{"compound": "monoclinic BiIr₂SbSe₂", "space_group": "P2₁, #4", "method": "PET-MAD-S 1.6 (machine-learned potential)", "volume per atom [A^3/atom]": 20.8}
{"compound": "VMnCoPt", "space_group": "P-1", "method": "MACE-MPA-0 (machine-learned potential)", "volume per atom [A^3/atom]": 13.0}
{"compound": "trigonal MnO₆Pt₂", "space_group": "P3̄1m, #162", "method": "rev-vdW-DF2", "volume per atom [A^3/atom]": 11.5}
{"compound": "Ta2NbVS10", "space_group": "Pm", "method": "PET-MAD-S 1.6+D3(BJ) (machine-learned potential)", "volume per atom [A^3/atom]": 26.7}
{"compound": "orthorhombic AuLa₅Sn₂", "space_group": "Pbam, #55", "method": "CHGNet 0.3.0 (machine-learned potential)", "volume per atom [A^3/atom]": 33.6}
{"compound": "monoclinic Cd₆HgMgS₄Se₄", "space_group": "Pm, #6", "method": "hybrid DFT (HSE06)", "volume per atom [A^3/atom]": 26.9}
{"compound": "tetragonal Al₃NiPtRh", "space_group": "I4/mmm, #139", "method": "optB88-vdW", "volume per atom [A^3/atom]": 13.4}
{"compound": "tetragonal Co₄CuGa₅", "space_group": "P4/mmm, #123", "method": "PET-OMat-S (machine-learned potential)", "volume per atom [A^3/atom]": 12.3}
{"compound": "orthorhombic Ag₅Ni₃", "space_group": "Cmmm, #65", "method": "SevenNet-l3i5 (machine-learned potential)", "volume per atom [A^3/atom]": 15.4}
{"compound": "Au3In", "space_group": "Pmmn", "method": "DFT (PBEsol)", "volume per atom [A^3/atom]": 17.9, "measured": "volume 17.98 Å³/atom (diffraction)"}
{"compound": "monoclinic Ag₂Si₂Zn", "space_group": "C2/m, #12", "method": "HSE12", "volume per atom [A^3/atom]": 18.1}
{"compound": "triclinic C₈Hf₂Nb₂Ta₃Ti", "space_group": "P1, #1", "method": "MACE-MPA-0 (machine-learned potential)", "volume per atom [A^3/atom]": 11.4}
{"compound": "monoclinic Co₂NiPt₃Si₆", "space_group": "Pm, #6", "method": "BEEF-vdW", "volume per atom [A^3/atom]": 13.2}
{"compound": "monoclinic Cr₃Hf₅N₄Zn₄", "space_group": "Cm, #8", "method": "DFT (PBEsol)", "remark": "doubtful: the cells may differ in a second way, such as a distortion that only some of them made, so their differences needn't come from the stated change", "volume per atom [A^3/atom]": 13.3}
{"compound": "orthorhombic Al₂CoNi₂Ti", "space_group": "Cmmm, #65", "method": "PET-OMat-S (machine-learned potential)", "volume per atom [A^3/atom]": 12.5}
{"compound": "rhombohedral AgMg₄PdPt₂", "space_group": "R3̄m, #166", "method": "DFT (PBEsol)", "volume per atom [A^3/atom]": 15.9}
{"compound": "tetragonal Ca₄CsK₂RbSb₄", "space_group": "I4mm, #107", "method": "vdW-DF2", "volume per atom [A^3/atom]": 42.8}
{"compound": "tetragonal Co₄Ge₄ScSn₂", "space_group": "I4̄2m, #121", "method": "DFT (r2SCAN)", "volume per atom [A^3/atom]": 15.9}
{"compound": "trigonal MgRh₃Y₂", "space_group": "P3̄m1, #164", "method": "PET-OMat-S (machine-learned potential)", "volume per atom [A^3/atom]": 18.6}
{"compound": "tetragonal VZn₈", "space_group": "I4/mmm, #139", "method": "hybrid DFT (HSE06)", "volume per atom [A^3/atom]": 14.8}
{"compound": "orthorhombic HfNb₂O₈Ta", "space_group": "Pmmm, #47", "method": "DFT (r2SCAN)", "volume per atom [A^3/atom]": 12.0}
{"compound": "RhPt2Cu4Ni", "space_group": "I4/mmm", "method": "r2SCAN+rVV10", "volume per atom [A^3/atom]": 12.6}
{"compound": "hexagonal FeGa₃Pt₂U₃", "space_group": "P6̄, #174", "method": "DFT (r2SCAN)", "remark": "doubtful", "volume per atom [A^3/atom]": 18.7}
{"compound": "monoclinic SSe₄Sn₅", "space_group": "C2/m, #12", "method": "DFT (r2SCAN)", "volume per atom [A^3/atom]": 26.7}
{"compound": "monoclinic La₅SSe₃Tl", "space_group": "Cm, #8", "method": "DFT (PBEsol)", "volume per atom [A^3/atom]": 28.0}
{"compound": "orthorhombic MoNbTa₇", "space_group": "Imm2, #44", "method": "hybrid DFT (HSE06)", "volume per atom [A^3/atom]": 17.7}
{"compound": "γ-N₄Sn₃", "method": "AM05", "volume per atom [A^3/atom]": 13.2}
{"compound": "triclinic Ir₂Pt₂Rh₃", "space_group": "P1̄, #2", "method": "DFT (PBEsol)", "volume per atom [A^3/atom]": 14.1}
{"compound": "ScZrSe3", "space_group": "P-6c2", "method": "SevenNet-0 (machine-learned potential)", "volume per atom [A^3/atom]": 24.8}
{"compound": "Zr2MoWSi2", "space_group": "C2/m", "method": "PET-MAD-S 1.6 (machine-learned potential)", "volume per atom [A^3/atom]": 17.1}
{"compound": "cubic Hf₄Ir₄Mo₃WZr₄", "space_group": "P4̄3m, #215", "method": "DFT (r2SCAN)", "volume per atom [A^3/atom]": 17.7}
{"compound": "PdCu4", "space_group": "C2/m", "method": "MEAM (force field)", "volume per atom [A^3/atom]": 12.0, "measured": "PdCu4 (P42/m): volume 12.44 Å³/atom (diffraction)"}